First-principles data

Ca16Y31AlO64 [R-3m] by HSE06 -> computed band gap 5.62 eV
Ni3Nb7O20 [P-1] by r2SCAN -> density ρ 5.56 g/cm³, formation energy with respect to competing phases 59 meV/atom, cohesive energy of the solid 6.39 eV/atom, DOS(E_F) 0.19 per eV per atom
La2GeSb [P42/mmc] by r²SCAN+rVV10 -> average volume per atom 32.5 Å³/atom
YScMg14 [Cm] by r2SCAN -> elastic shear modulus 21 GPa, Young's modulus (Y) 54 GPa
NaGdTi16Ge14O48 [R3] by r²SCAN+U+rVV10 -> bulk modulus B_0 57 GPa
NbMo2O8 [P21/m] by r²SCAN+rVV10 (remark: the magnetic order is undecided) -> magnetic moment 0.00 Bohr magnetons per atom
Au2MoO4 [P4/nbm] by r2SCAN -> elastic shear modulus 23 GPa, Young's modulus (Y) 63 GPa
LuHf2Pt3Sn2Bi [Imm2] by r2SCAN -> magnetic moment 0.00 Bohr magnetons per atom
Ta2WS6 [C2/m] by r2SCAN -> magnetic moment 0.00 Bohr magnetons per atom
CuGaSe2 [P2/m] by rev-vdW-DF2 -> density ρ 5.55 g/cm³, formation energy with respect to competing phases 92 meV/atom [experiment: CuGaSe2 (chalcopyrite, I-42d): density = 5.45 g/cm³]
CaMgBiI [P-3m1] by HSE06 -> computed band gap 1.91 eV
Mg6Zn5Ga2Sb2O18F2 [I-4] by HSE06 -> computed E_g (direct) 3.70 eV
Ba2LaTaO6 [P21/c] by r2SCAN -> formation enthalpy -3.38 eV/atom
full-Heusler LiPd2Si, (331) surface plane by r2SCAN -> vacuum work function 3.86 eV
Cs4Na3CaSbTe3 [C2/m] by r²SCAN+rVV10 -> magnetic moment 0.00 Bohr magnetons per atom
BaSnO3 [R-3] by HSE06 -> computed E_g (direct) 4.81 eV, computed band gap with SOC 4.40 eV [experiment: BaSnO3 (cubic perovskite, Pm-3m): smallest direct gap = 3.1 eV (single crystal, optical transmission); BaSnO3 (perovskite, Pm-3m): band gap = 3.1 eV]
Cu2TiO3 [Fd-3m], (211) surface plane by r2SCAN -> E_surf 0.74 J m-2
NaAlS2 [R-3m] by r2SCAN -> magnetic moment 0.00 Bohr magnetons per atom
Mn2Fe7Si3 [P-1], (010) surface by RPBE -> E_ad of N using RPBE -0.90 eV
Ge3TeSe2 [P3m1] by HSE06 -> computed E_g (direct) 0.90 eV
Zr2BS [P63/mmc] by r2SCAN -> formation enthalpy -1.38 eV/atom
B2O3 [P-6] by HSE06 -> computed band gap 7.60 eV [experiment: B2O3 (phase not stated): band gap = 9.0 eV]
RhPt2P6 [Pbca], slab: large by r2SCAN (remark: −0.64 eV and −0.60 eV on other faces) -> H adsorption energy (r2SCAN) -0.88 eV
NaBa3BiO6 [R-3c] by PBEsol -> bulk modulus B_0 81 GPa